Computed values

Compound	Symmetry	System	Method	Remark	Result	expt.
niobium selenide (Nb₂Se₃)	P2₁/m, No. 11	(010) surface plane, thickness t = 5.2 Å	PET-MAD-S 1.6 (machine-learned potential)	-	specific surface energy 0.82 J/m^2	-
barium zirconium titanium oxide (Ba₃ZrTi₂O₉)	Cmm2, No. 35	F_O (next to 2 Ti), 1 in every 18 substituted	AM05	doubtful: it includes the strain energy of another functional's geometry	ΔE_sub -0.17 eV	-
WGeSi	I4mm	(110) surface, 11.6 Å film	PET-MAD-S 1.6 (machine-learned potential)	-	specific surface energy 1.73 J/m^2	-
tungsten phosphide (WP)	I4₁md, No. 109	Se_P, 1 in every 18 substituted	SevenNet-0 (machine-learned potential)	-	ΔE_sub 0.70 eV	-
ordered ZnSe₀.₅Te₀.₅	P3m1, No. 156	-	PBE	-	heat of formation -0.55 eV/atom	-
lead iodide (PbI₂)	P4₂/mnm, No. 136	(001) surface plane, thickness t = 4.7 Å	PBEsol	-	average nearest-neighbor distance ⟨dNN⟩ 2.956 Å; separation of the film's two opposite outermost atomic planes 2.721 Å; shortest nearest-neighbor distance 2.956 Å	-
lead tin oxide (Pb₃SnO₄)	Pm, No. 6	-	r2SCAN	-	theoretical bandgap energy 1.84 eV	-
SnPtS4	P-3m1	As substituting for S (next to 3 Pt), 1 in 16	PBE+D3(BJ)	doubtful	ΔE_sub 0.81 eV	-
GeN₄Si₂(010)	P2₁/m, No. 11	thickness t = 4.4 Å	PBE	-	theoretical direct band gap 0.776 eV	-
O₄S₃SeTh₄	I4mm, No. 107	-	SevenNet-0 (machine-learned potential)	-	heat of formation -3.03 eV/atom	-
wurtzite AsGa	-	Fe_Ga, doped with 25% iron	HSE06	doubtful: the moment doesn't fit the electron count, so bands are partly filled on this k-mesh	theoretical highest occupied to lowest unoccupied eigenvalue gap 0.000 eV; total spin moment ms of the cell 3.866 μ_B; maximum spin magnetic moment on a single atom 3.456 μ_B	-
CoGePtSi(100)	P2₁, No. 4	thickness t = 4.8 Å	PET-OMat-S (machine-learned potential)	-	specific surface energy 0.69 J/m^2	-
zirconium tungsten carbide (ZrWC)	P3m1, No. 156	-	PBEsol	-	atomic volume 14.1 Å³/atom	-
ordered Sn₀.₂₅Si₀.₇₅(110)	C2/m, No. 12	H-terminated 11.6 Å slab	PBE0@PBE	-	theoretical bandgap energy 2.34 eV	-
HfOs intermetallic	Pm3̄m, No. 221	(110) surface plane, thickness t = 4.6 Å	PBEsol	-	average nearest-neighbor distance ⟨dNN⟩ 2.651 Å; separation of the film's two opposite outermost atomic planes 2.258 Å; shortest nearest-neighbor distance 2.651 Å	-
O₄SSn	Pnma, No. 62	freestanding sheet, 1L	rev-vdW-DF2	-	average nearest-neighbor distance ⟨dNN⟩ 1.605 Å; thickness excluding van der Waals radii 4.988 Å; lattice parameter a 5.401 Å; cell length b 7.615 Å	-
GeSeSn₄Te₄(112̄0)	R3m, No. 160	thickness t = 4.3 Å	PBEsol	-	average nearest-neighbor distance ⟨dNN⟩ 2.826 Å; separation of the film's two opposite outermost atomic planes 2.273 Å; shortest nearest-neighbor distance 2.532 Å	-
GeHfSi₃Ti(100)	C2, No. 5	thickness t = 6.4 Å	PBEsol	-	vacuum work function 4.17 eV	-
CNNb₂	Pmmn, No. 59	neutral Cᵢ, 32-atom simulation cell, with respect to the elemental phases	r2SCAN	doubtful: it includes the strain energy of another functional's geometry	defect formation enthalpy ΔHf 4.78 eV	-
scandium aluminum indium nitride (Sc₃Al₂InN₆)	Pmm2, No. 25	-	PBEsol	doubtful	mean high-frequency relative permittivity 8.616; static refractive index n(0) averaged over directions 2.935	-
3R-MoTe₂	R3m, No. 160	freestanding sheet, 1L	HSE06@PBE	-	CBM depth below vacuum 3.34 eV	MoTe2 (P63/mmc): electron affinity 4.14 eV (film, 5.6 nm, UPS valence edge combined with the Tauc gap)
AlAs₂Ga₂InN₂	Cm, No. 8	-	r2SCAN	-	atomic volume 17.5 Å³/atom	-
SnSiC2	I-42d	(110) surface, 10.1 Å film	PBE	-	average nearest-neighbor distance ⟨dNN⟩ 1.937 Å; separation of the film's two opposite outermost atomic planes 8.848 Å; shortest nearest-neighbor distance 1.798 Å	-
ferroelectric orthorhombic O₂Zr	-	-	PBE	-	lattice parameter a 5.324 Å; cell length b 5.102 Å; unit-cell edge length c 5.130 Å; ρ_calc 5.874 g/cm^3; average nearest-neighbor distance ⟨dNN⟩ 2.077 Å; shortest nearest-neighbor distance 2.047 Å	a = 5.26, b = 5.068, c = 5.077 Å (diffraction, on the paper's own axes); O2Zr (phase not stated): density 6.1 g/cm³ (ceramic, hot isostatically pressed)
ScAg	-	(110) film, about 7 Å thick, with Zn for the outermost Sc	r2SCAN	-	theoretical bandgap energy 0.00 eV	-
alpha-O₂Pt	P3̄m1, No. 164	freestanding sheet, N = 4 layers	LDA	-	valence band maximum below the vacuum level 7.39 eV	-
body-centered cubic Li(110)	-	thickness t = 12.1 Å	r2SCAN	-	vacuum work function 3.25 eV	Li (bcc, Im-3m): work function 2.9 eV (polycrystal, field emission)
α-Hf(112̄0)	-	thickness t = 6.4 Å	PBE	-	average nearest-neighbor distance ⟨dNN⟩ 3.014 Å; separation of the film's two opposite outermost atomic planes 4.501 Å; shortest nearest-neighbor distance 3.014 Å	-
SbN	-	sheet	LDA	doubtful: it relaxed to a cell whose proportions differ from the given one's by over 8%	theoretical bandgap energy 1.71 eV	-
cobalt nickel silicide (CoNi₃Si₈)	Pm3̄m, No. 221	neutral v_Si, periodic cell with 24 atoms	PBEsol	-	DOS near EF (about ±0.4 eV) 0.260 states/eV per atom	-
B3 OZn	-	-	BLYP	doubtful: the differences between the cells may be largely numerical noise or rounding	arithmetic mean of the Voigt and Reuss shear moduli 51.30 GPa; VRH-averaged elastic modulus E 137.0 GPa; elastic stiffness coefficient c11 176.8 GPa; elastic stiffness coefficient c12 119.7 GPa; elastic stiffness coefficient c44 75.87 GPa	OZn (wurtzite, P63mc): Young's modulus 124 GPa; OZn (zincite, P63mc): shear modulus 46.3 GPa (298 K, isotropic average, constant electric field)
4H-BaMnO₃	-	-	r2SCANh	not the ground state	maximum spin magnetic moment on a single atom 2.951 μ_B	BaMnO3 (P63cm): ordered moment 1.31 μB (for Mn, at 1.7 K, by neutron diffraction, on a powder)